[DFT-LDA] hexagonal NbMoS₄ (P6̄m2): volume = 17.5 Å³/atom
[GGA-PBE] CdZn4S5 (P3m1), +1% biaxial strain in the (0001) plane: hole mass (harmonic mean over directions) = 0.647 m_e
[CHGNet 0.3.0 (machine-learned potential)] Co2GeSi (P21), +4.5% uniaxial strain along [100], other dimensions held: energy relative to the unstrained cell = 12.94 meV/atom, uniaxial stress, positive in tension = 6.529 GPa
[GGA-PBEsol] rutile GeO₂ (P4₂/mnm), [110]–[001] shear strain: +1.12%: energy relative to the unstrained cell = 0.513 meV/atom, shear stress = 1.588 GPa
[HSE06@PBE] HfW₂S₃Se₃, two-dimensional structure, in-plane εxx = εyy = +1.5%: ionization energy = 5.87 eV
[WC] γ-TiH (P42/mmc), -1.2% biaxial strain in the (001) plane (remark: doubtful: the k-mesh, or the interpolation on it, may be too coarse): density of states within about 0.2 eV of the Fermi level = 0.578 states/eV per atom
[r2SCAN+D3(BJ)] monoclinic ZnAl₆SnN₈ (Pm), -4.5% strain applied along the [010] axis: hole mass (harmonic mean over directions) = 0.723 m_e
[GGA-PBE] cubic ErS (Fm3̄m) (remark: not the ground state): volume = 21.6 Å³/atom; vs measured: volume = 20.15 Å³/atom (diffraction)